Computed values

formula & symmetry & system & functional & remark & cell volume per atom [Å3/atom] & expt. \\
\hline
Hf2Zr3TaN6 & P3m1 & -4.5% biaxial strain in the (0001) plane & GGA-PBE & - & 11.0 & - \\
tetragonal AlInP$_{2}$ & P$\bar{4}$m2 & uniaxial strain ∥ [001]: +2% & r²SCAN & - & 23.1 & - \\
β-GaCo & - & - & RPBE & - & 12.4 & volume 11.98 Å³/atom (diffraction) \\
orthorhombic PtSi & Pnma & - & PET-OMAD-S (machine-learned potential) & - & 14.9 & volume 14.79 Å³/atom (diffraction) \\
orthorhombic NiCo$_{2}$Ag & Pmm2 & - & GGA-PBE & - & 12.7 & - \\
tetragonal Cs$_{3}$KBrICl$_{2}$ & P4/mmm & - & DFT-LDA & - & 40.3 & - \\
gray As & R-3m & - & GGA-PBE & - & 22.8 & volume 21.33 Å³/atom (78 K, diffraction) \\
CdSnO2 & P4mm & at 1 GPa & vdW-DF-C09 & doubtful: it relaxed to a cell whose proportions differ from the given one's by over 8% & 16.2 & - \\
orthorhombic AlCu$_{6}$Ge & Pmm2 & - & SevenNet-l3i5 (machine-learned potential) & - & 12.6 & - \\
tetragonal Ti$_{2}$LaNaO$_{6}$ & P4/mmm & - & SevenNet-l3i5 (machine-learned potential) & - & 12.0 & - \\
trigonal VGaGe$_{2}$ & P3m1 & - & PET-OMat-S (machine-learned potential) & - & 18.5 & - \\
luzonite-type GaIn$_{3}$As$_{4}$ & P$\bar{4}$3m & -1.5% (001) biaxial strain & GGA-PBE & - & 27.9 & - \\
orthorhombic MnCu$_{3}$ & Pmmm & -3% (001) biaxial strain & PET-OMat-S (machine-learned potential) & doubtful: it relaxed to a cell whose proportions differ from the given one's by over 8% & 12.1 & - \\
orthorhombic Zn$_{2}$Ca & Imma & - & WC & - & 20.1 & - \\
hexagonal Ga$_{3}$Ni$_{2}$PtZr$_{3}$ & P$\bar{6}$2c & - & GGA-PBE & - & 16.6 & - \\
Heusler GaMnCo$_{2}$ & Fm$\bar{3}$m & at 4 gigapascals & GGA-PBEsol & - & 11.0 & - \\
MgMnTe2 & P-4m2 & -1.2% uniaxial strain along [001] & GGA-PBE & - & 32.6 & - \\
tetragonal Cu$_{2}$BiPS$_{2}$ & I4/mmm & - & GGA-PBEsol & - & 20.2 & - \\
cubic BiCrSrCaSe$_{6}$ & F$\bar{4}$3m & - & SevenNet-l3i5 (machine-learned potential) & - & 28.5 & - \\
Hf2CrMoN4 & P4mm & - & GGA-PBE & not the ground state & 10.8 & - \\
Ca2Sc2CAs2 & P-6m2 & +3.6% uniaxial strain along [0001] & r²SCAN & - & 23.9 & - \\
Pb2ZrTiO6 & P4mm & -0.75% uniaxial strain along [100] & GGA-PBEsol & - & 13.4 & - \\
trigonal ZnHgCd$_{2}$S$_{4}$ & P3m1 & +1.6% (0001) biaxial strain & PET-OMAD-S (machine-learned potential) & - & 23.9 & - \\
trigonal CuLi$_{2}$Cl$_{3}$ & P$\bar{3}$m1 & at 9 gigapascals & PET-OMAD-S+D3(BJ) (machine-learned potential) & - & 13.3 & - \\